First-principles data

Cd4HgS3Te2 [R3m], +2.25% shear strain between [11-20] and [1-100] / HISS / calculated VBM–CBM gap: 0.59 eV
BaSrGa₂Sn₂ [No. 99], on the lattice of BaSrGa2Al2 / HSE / calculated VBM–CBM gap: 0.00 eV
SrAg₂PbCl₆ [No. 148], at 3 GPa / r²SCAN+rVV10 / calculated VBM–CBM gap: 3.53 eV
CaS3 [Aea2], -1.5% biaxial strain in the (001) plane / HSE / calculated VBM–CBM gap: 1.94 eV
CuPd [P3m1], on the lattice of RhPd / HSE / calculated VBM–CBM gap: 0.00 eV; vs measured: unstrained CuPd (Pm-3m): band gap = 0 eV (metallic, no gap)
SrPd₂Sn₂ [No. 139] / PBEsol+DMFT / calculated VBM–CBM gap: 0.00 eV
SrSn₄Se₅ [No. 71], -2% uniaxial strain along [010] / HSE / calculated VBM–CBM gap: 0.42 eV
Ti₃Sn [No. 221], +1.6% biaxial strain in the (001) plane / BEEF-vdW / calculated VBM–CBM gap: 0.00 eV
TaV₃CN [No. 44] / HSE / calculated VBM–CBM gap: 0.00 eV
BaSrNF [No. 160] / HSE / calculated VBM–CBM gap: 2.83 eV
Sc₂RuAl [No. 225], on the lattice of Sc2RuCo / HSE03+SOC / calculated VBM–CBM gap: 0.00 eV
Pb4SnS4Se [R3m] / HSE / calculated VBM–CBM gap: 0.58 eV
TiAuGa₂ [No. 123], on the lattice of TiAuAl2 / GGA-PBEsol / calculated VBM–CBM gap: 0.00 eV
KZrAsO₅ [No. 15] / HSE / calculated VBM–CBM gap: 4.97 eV
AlBr2 [C2/m], on the lattice of GaBr2 / DD-RSH-CAM / calculated VBM–CBM gap: 5.08 eV
CsRbCaCl4 [I4mm], +2.4% biaxial strain in the (001) plane / r²SCAN / calculated VBM–CBM gap: 5.58 eV